Simulation summary

oP10-B4Cr by r2SCAN → lattice constant a 4.705 Å, lattice constant b 5.445 Å, lattice constant c 2.845 Å, density 4.338 g/cm³, mean distance to the nearest neighbour 1.787 Å, mean distance from Cr to its 12 nearest neighbours 2.166 Å [experiment: a = 4.747, b = 5.48, c = 2.868 Å (single crystal, single-crystal X-ray diffraction, on the paper's own axes), density 4.25 g/cm³ (orthorhombic)]